GW (G₀W₀@r²SCAN) run on rhombohedral MgB2GeO6 (No. 148), shear strain of +4.5% between the [1-100] and [0001] directions finished: calculated E_g (direct) = 7.819 eV
B3PW91 run on triclinic C6F8O4 (No. 2), [100] axis strained uniaxially by +3% finished: calculated E_g (direct) = 4.923 eV
optPBE-vdW run on tetragonal PbZnS2 (No. 122) finished: calculated E_g (direct) = 1.528 eV
HSE run on monoclinic In2B2PAs3 (No. 8), ε_biax = -0.75% in the (010) plane finished: calculated E_g (direct) = 0.445 eV
HSE06+D3 run on orthorhombic silicon disulfide, +2% strain along [001], no Poisson relaxation finished: calculated E_g (direct) = 4.526 eV, strain energy E_s = 4.163 meV atom⁻¹, σ_uniaxial (tensile > 0) = 2.611 GPa
PBEsol+U run on tetragonal lanthanum copper oxysulfide (LaCuOS) (No. 129), at the lattice parameters of LaCuOSe finished: calculated E_g (direct) = 2.096 eV; vs experiment: unstrained LaCuOS (tetragonal layered LaCuOS-type, P4/nmm): band gap 3.14 eV (powder, optical absorption edge)
TPSSh run on triclinic C20H10N4O2 (No. 2) finished: calculated E_g (direct) = 1.769 eV
CAM-B3LYP run on rhombohedral ScSiS3 (No. 148) finished: calculated E_g (direct) = 5.048 eV
r²SCAN run on orthorhombic RbAu2As (No. 63), at the lattice parameters of CsAu2As finished: calculated E_g (direct) = 1.207 eV
vdW-DF2 run on trigonal InGeTe3 (No. 162) finished: calculated E_g (direct) = 0.528 eV
HSE run on guanajuatite (bismuth(III) selenide), +1.5% strain along [010], no Poisson relaxation finished: calculated E_g (direct) = 1.483 eV; vs experiment: unstrained Bi2Se3 (trigonal layered, R-3m): band gap 0.2 eV (optical measurement)
GW (G₀W₀@PBE) run on marcasite FeS2 (Pnnm) finished: calculated E_g (direct) = 1.340 eV
mBJ run on monoclinic ordered Ga0.4Al0.6As0.2Sb0.8 (No. 8), [010] axis strained uniaxially by +1% finished: calculated E_g (direct) = 1.103 eV
HSE06+D3 run on orthorhombic carbon dioxide (CO2) (No. 60), under 1 GPa finished: calculated E_g (direct) = 8.416 eV
HSE run on monoclinic In2SnBr2I4 (No. 12) finished: calculated E_g (direct) = 1.383 eV, directionally averaged hole effective mass (harmonic mean) = 1.326 m₀
evGW0@PBEsol run on SnBrI (Pnma), +0.5% biaxial strain in the (001) plane finished: calculated E_g (direct) = 3.413 eV
r²SCAN run on α-tellurium dioxide, ε_biax = +1% in the (001) plane finished: calculated E_g (direct) = 3.437 eV; vs experiment: unstrained TeO2 (alpha-TeO2 (paratellurite), P41212): smallest direct gap 3.79 eV (powder, diffuse reflectance spectroscopy)
evGW0@PBEsol run on cubic SnHg3S4 (No. 215), ε_biax = +1% in the (001) plane finished: calculated E_g (direct) = 1.548 eV
BLYP+D3 run on 36H-SiC (P3m1), +6.75% shear strain between [0001] and [11-20] finished: calculated E_g (direct) = 2.951 eV; vs experiment: unstrained SiC (cubic, F-43m): smallest direct gap 6.0 eV (300 K)
r²SCAN run on rock salt gallium nitride (No. 225) finished: calculated E_g (direct) = 3.378 eV; vs experiment: GaN (2H, P63mc): band gap 3.4 eV
HSE run on orthorhombic Rb2GeSb2 (No. 72) finished: calculated E_g (direct) = 1.158 eV, VRH shear modulus G = 7.43 GPa, modulus of elasticity (Hill average) = 19.24 GPa, Poisson's ratio (Hill) = 0.295, polycrystalline longitudinal sound velocity = 2.538 km s⁻¹, shear sound speed (polycrystalline) = 1.369 km s⁻¹
rev-vdW-DF2 run on trigonal HfSn3S6Se2 (No. 156) finished: calculated E_g (direct) = 0.750 eV
r²SCANh run on monoclinic Ca2CdO2I2 (No. 12) finished: calculated E_g (direct) = 4.185 eV, median energy of optical excitations = 7.577 eV
DD-PBE0 run on triclinic C12H10Cl2ZnN2O4 (No. 2), +3% strain along [100], no Poisson relaxation finished: calculated E_g (direct) = 5.622 eV